Computed values

InGaS2 (P63mc) was studied in PBE+D3(BJ), where its formation energy equals -0.62 eV/atom.
Within SevenNet-l3i5 (machine-learned potential), RbCsO (F-43m) is found to have a lowest optical phonon at the zone centre (negative if imaginary) of 83.93 cm⁻¹.
Within r2SCAN, rutile hafnium(IV) oxide (remark: without LO-TO splitting) is found to have a highest zone-center phonon frequency of 813 cm-1. In experiments on HfO2 (P21/c), the highest zone-centre phonon is 773 cm⁻¹ (Raman scattering).
Within mBJ, ordered CuGa0.5Al0.5O2 (P2/m) (remark: doubtful) is found to have a hole mass (harmonic mean over directions) of 1.317 m_e.
Zn3BeTe4 (P3m1) ([1-100], [0001] shear strain component = +5.4%) was studied in HSE06, where its theoretical smallest direct gap equals 2.488 eV.
Ge7Si5 (Cm) (-3.6% biaxial strain in the (001) plane) was studied in PBEsol (remark: doubtful), where its energy relative to the unstrained cell equals 30.62 meV/atom.
KScTi2O6 (Amm2) was studied in PBE, where its theoretical band gap equals 2.44 eV.
Within PBE, Zr2CaPbO6 (P4/mmm) (remark: doubtful) is found to have a hole mass (harmonic mean over directions) of 1.875 m_e.
Within PBEsol, ZrW3Si2Ge2 (Pmm2) is found to have a formation energy of -0.10 eV/atom.
Within HSE03, cubic perovskite lead(II) zirconate is found to have a theoretical smallest direct gap of 3.295 eV.
Within mBJ, LuGe2TaO6 (Fm-3m) (remark: doubtful) is found to have a hole mass (harmonic mean over directions) of 1.808 m_e.
Within PBE, Ta4O5S5 (P-1) is found to have a volume of 23.9 Å³/atom.